First-principles data

Q: What does DFT-LDA give for AlInBAs₃ (space group P3m1, No. 156) (remark: without LO-TO splitting)?
A: The top zone-centre optical mode is 618 cm^-1.

Task: estimate the DFT (PBEsol) result for Ba2LiAuAs2 (space group P-6m2) (-2% biaxial strain in the (10-10) plane).
Answer: atomic volume 25.6 A^3/atom

Q: What does HSE12s give for V₃Sb (space group Pm-3n, No. 223) (with the lattice vectors of V₃Ge)?
A: The lowest optical-branch frequency at the BZ center (negative for an imaginary mode) is 128.8 cm^-1.

Task: estimate the sX-LDA result for B₂AsSb (space group R3m, No. 160) (+1.6% biaxial strain parallel to (0001)).
Answer: theoretical minimum direct band gap 1.460 eV

Task: estimate the Stillinger-Weber (force field) result for CdZn3Se4 (space group P-4m2) (+0.75% biaxial strain in the (110) plane).
Answer: atomic volume 24.1 A^3/atom

Q: What does DFT (PBEsol) give for Ce2N2Se (space group P-3m1) (-1% biaxial strain in the (0001) plane)?
A: The lowest optical-branch frequency at the BZ center (negative for an imaginary mode) is 121.8 cm^-1.

Task: estimate the rVV10 result for TiHf₂Te₆ (space group C2/m, No. 12).
Answer: ΔE_f -0.71 eV/atom

Task: estimate the SCAN+rVV10 result for Fe6Co4NiPd (space group C2/m).
Answer: theoretical band gap 0.00 eV

Task: estimate the HSEsol result for calcium peroxide (CaO₂) (space group Cmcm, No. 63).
Answer: theoretical minimum direct band gap 4.952 eV

Q: What does MACE-MPA-0 (machine-learned potential) give for thallium(I) orthovanadate (Tl₃VO₄) (space group Imm2, No. 44) (uniaxially strained by -0.75% along [100])?
A: The E_strained − E_unstrained is 0.153 meV atom⁻¹ and the σ (uniaxial, tension positive) is -0.297 GPa.

Q: What does GFN1-xTB (tight binding) give for titanium monoselenide (TiSe) (space group P-6m2, No. 187)?
A: The atomic volume is 18.1 A^3/atom.
When TiSe (P63/mmc) is measured, the volume is 17.06 Å³/atom (diffraction).

Task: estimate the DFT (PBEsol) result for Ba₂SbO₆ (space group Fm-3m, No. 225).
Answer: ΔE_f -1.60 eV/atom

Task: estimate the r2SCAN+D3(BJ) result for Ta₃ZrSi₂Ge₂Te₄ (space group Fmm2, No. 42).
Answer: electronic density of states near the Fermi level (within about 0.4 eV) 0.369 states/eV per atom, highest phonon frequency at q = 0 for the cell used in the calculation 377.5 cm^-1 and alloy formation enthalpy from the I4mm parent compounds ZrTa₃Si₄Te₄ and ZrTa₃Ge₄Te₄ 5.211 meV atom⁻¹

Task: estimate the MACE-MPA-0 (machine-learned potential) result for ordered AlP₀.₅Sb₀.₅ (space group P-4m2, No. 115).
Answer: atomic volume 24.7 A^3/atom

Q: What does SevenNet-l3i5 (machine-learned potential) give for InCu₃Au₂ (space group P-6m2, No. 187)?
A: The lowest optical-branch frequency at the BZ center (negative for an imaginary mode) is 28.76 cm^-1.

Q: What does DFT-LDA give for Cu₂IrHf (space group P4/mmm, No. 123)?
A: The theoretical band gap is 0.00 eV.

Task: estimate the WC result for AuK₃SeS (space group R3c, No. 161) (remark: doubtful: it includes the strain energy of another functional's geometry).
Answer: ΔE_f -0.95 eV/atom

Q: What does DFT (PBEsol) give for AlGaZn₂Ca (space group F222, No. 22)?
A: The electronic density of states near the Fermi level (within about 0.4 eV) is 0.338 states/eV per atom.

Q: What does HSE06 hybrid DFT give for Cu₃V (space group Pm-3m, No. 221)?
A: The C44 is 61.07 GPa, the highest spin magnetic moment among all atomic sites is 2.766 μB, the Poisson's ratio (Voigt–Reuss–Hill average) is 0.323, the longitudinal wave speed c_L in a polycrystal is 4.798 km/s, the v_t (polycrystal) is 2.455 km/s and the Debye temperature from elastic constants is 345.7 K.

Q: What does DFT (PBEsol) give for CaCdZn2Te4 (space group R3m)?
A: The lowest optical-branch frequency at the BZ center (negative for an imaginary mode) is 11.70 cm^-1.

Task: estimate the HSE06 hybrid DFT result for ordered Rb₀.₇₅K₀.₂₅I₂ (space group Cm, No. 8) (remark: doubtful).
Answer: electron band mass 0.28 m_e

Q: What does HISS+SOC give for AgIrCu (space group P4/nmm)?
A: The theoretical band gap is 0.00 eV.

Task: estimate the SevenNet-0 (machine-learned potential) result for SnTi₂PbO₆ (space group Amm2, No. 38) (+2.4% biaxial strain parallel to (001)).
Answer: atomic volume 14.1 A^3/atom

Task: estimate the r2SCAN meta-GGA result for HfMoZrCN2 (space group Cmcm).
Answer: d_max from N to its first coordination shell 2.345 Å

Q: What does DFT (PBEsol) give for CsYIn2I2Br4 (space group P1)?
A: The electron band mass is 0.53 m_e.

Q: What does PET-OMat-S (machine-learned potential) give for Pt₂CaB₂C (space group I4/mmm, No. 139) (remark: without LO-TO splitting)?
A: The top zone-centre optical mode is 1327 cm^-1.

Q: What does rVV10 give for ZnAsI (space group Cmcm, No. 63) (remark: without LO-TO splitting)?
A: The top zone-centre optical mode is 253 cm^-1.

Task: estimate the r2SCAN meta-GGA result for Ti₃Ta₂N₅ (space group P-6m2, No. 187).
Answer: electronic density of states near the Fermi level (within about 0.2 eV) 0.274 states/eV per atom, degree of spin polarisation around E_F -72.02 % and highest spin magnetic moment among all atomic sites 0.583 μB

Q: What does DFT-LDA give for NiNb (space group P2₁/m, No. 11)?
A: The atomic volume is 13.5 A^3/atom.

Task: estimate the SG4 result for Sn₂SrGe₂ (space group P-3m1, No. 164).
Answer: atomic volume 26.9 A^3/atom

Q: What does WC give for As₃GaN₄ (space group P3m1, No. 156) (remark: doubtful: it includes the strain energy of another functional's geometry)?
A: The ΔE_f is 0.63 eV/atom.

Q: What does PET-OMAD-S (machine-learned potential) give for WCaSe₄ (space group I4₁/a, No. 88)?
A: The isotropic shear modulus μ (Hill approximation) is 11.40 GPa, the polycrystalline Young's modulus (Hill) is 30.97 GPa, the C11 is 61.26 GPa, the C12 is 29.90 GPa, the C13 is 28.26 GPa and the C33 is 41.09 GPa.